First-principles data

compound	symmetry	case	theory	remark	result	lab value
GaAl2N3	P3m1	under biaxial strain of -1% in the (0001) plane	r²SCAN	-	V/N 10.6 Å³ per atom	-
MgTiIrZn	F-43m	-	PET-OMAD-S (machine-learned potential)	-	shear modulus (VRH average) 46.10 GPa; Young's modulus (Voigt–Reuss–Hill average) 124.9 GPa; elastic modulus C11 173.2 GPa; elastic modulus C12 127.6 GPa; elastic modulus C44 73.57 GPa; VRH Poisson's ratio 0.354	-
Ti2V2Ir	I4/mmm	-	GAM	-	V/N 14.7 Å³ per atom	-
BaIn2O4	Fd-3m	-	GGA-PBEsol	-	V/N 16.0 Å³ per atom	BaIn2O4 (P21/c): volume = 14.68 Å³/atom (diffraction)
Fr2MoOI5	I4mm	[110] axis strained uniaxially by -4.5%	HSE	not the ground state	calculated band gap E_g 1.62 eV	-
La4Mg3Ga	R-3m	-	GGA-PBEsol	-	V/N 28.5 Å³ per atom	-
MgZn6Se6Te	R3m	-	GGA-PBEsol	-	V/N 23.6 Å³ per atom	-
SrAgIn	Imm2	-	DFT-LDA	doubtful: it includes the strain energy of another functional's geometry	ΔH_f -0.41 eV/atom	-
BaPdCuGa	R3m	under biaxial strain of -1.5% in the (0001) plane	r²SCAN	doubtful	energy difference ΔE with respect to the unstrained lattice 5.573 meV per atom	-
Zr2TaRu6Al3	Cmmm	-	GGA-PBEsol	-	V/N 14.8 Å³ per atom	-
In2H2O2SeS	Pm	-	MACE-MPA-0 (machine-learned potential)	-	B_0 39 GPa	-
rutile-type RuO2	-	-	HISS	-	electronic density of states near the Fermi level (within about 0.2 eV) 0.090 states/eV per atom	-